DFT results

| crystal | space group | case | theory | remark | result | experiment |
|---|---|---|---|---|---|---|
| Er2Be2GeO7 | P-421m | - | r²SCAN | - | G 91 GPa; elastic modulus (E) 231 GPa | - |
| Mg5Pd6Ag4Si16 | F-43m | (211) surface | r²SCAN | - | surface energy per unit area 0.97 J/m2 | - |
| CuAlTeSe | Cc | (20$\bar{1}$) slab | r²SCAN | - | surface energy per unit area 0.42 J/m2 | - |
| Cu$_{2}$MgSiSe$_{2}$S$_{2}$ | Pmn2$_{1}$ | temperature: 600, bands: hse06, carriers: holes, doping: 19 | AMSET without the carriers' screening of phonons (r2SCAN's bands fitted to HSE06's, with spin-orbit coupling) | - | Seebeck coefficient calculated with AMSET at 600 K and a hole concentration of 10¹⁹ cm⁻³ 473 μV/K; (S²σ)_max for hole doping (AMSET, T = 600 K) 11.6 μW/(cm K²); peak thermoelectric power factor (PF) for holes along the most favorable axis calculated with AMSET at 600 K 27.7 μW/(cm K²); AMSET peak σS² along the most favorable axis divided by σS² along the least favorable axis at equal p-type doping and 600 K 9.9; p-type zT_max at 600 K for an assumed κ$_{lat}$ 0.53 | - |
| TbZnSbO | P4/nmm | - | r²SCAN | - | G 32 GPa; elastic modulus (E) 84 GPa | - |
| Ba3Lu4O9 | R32 | - | r²SCAN | - | G 58 GPa; elastic modulus (E) 150 GPa | - |
| RbInMo$_{2}$O$_{8}$ | P$\bar{3}$m1 | - | DD-r2SCANH with spin-orbit coupling | - | calculated E$_{gap}$ 7.67 eV | - |
| MnO$_{2}$ | I4/m | - | r2SCAN+U | - | average volume per atom 11.3 A^3/atom | volume 11.43 Å³/atom (diffraction) |
| CaLaZn10 | P6/mmm | - | r²SCAN | - | B$_{0}$ 77 GPa | - |
| Zr$_{8}$C$_{2}$N$_{3}$ | C2/m | - | r²SCAN | - | phonon-limited resistivity at 300 K along the most conductive direction (r2SCAN) 57.58 uOhm cm | - |
| D023-ZrGa$_{3}$ | - | - | r²SCAN | - | mass per unit volume 7.30 g cm⁻³; E$_{hull}$ (compound itself excluded from the hull) -39 meV per atom; atomisation energy per atom 4.07 eV per atom; density of states at the Fermi level 0.21 per eV per atom | - |
| CsAgZrTe$_{3}$ | P2$_{1}$/m | - | r2SCAN+rVV10 | - | average volume per atom 34.0 A^3/atom | - |
| La$_{2}$Be$_{2}$O$_{5}$ | C2/c | - | r²SCAN | - | B$_{0}$ 153 GPa | - |
| InAl$_{7}$As$_{8}$ | F$\bar{4}$3m | - | r2SCAN+rVV10 | - | B$_{0}$ 75 GPa | - |
| TaSiAs | P4/nmm | - | PBEsol | - | net magnetization 0.00 μB/atom | - |
| Sc$_{2}$GeSe | I4$_{1}$/amd | temperature: 300 | Boltzmann equation in r2SCAN | without scattering by electrons; metallic, and in good metals electrons carry most of the heat; the lattice part leaves out scattering by electrons, so may be too high | isotropic average of the lattice thermal conductivity at 300 K at the r2SCAN level 24.0 W/m·K; lowest principal lattice thermal conductivity at 300 K from the phonon Boltzmann equation with r2SCAN force constants 17.85 W/m·K; ratio of κ$_{L}$ in the most conductive direction to that in the least conductive at 300 K (Boltzmann transport, r²SCAN) 1.52 | - |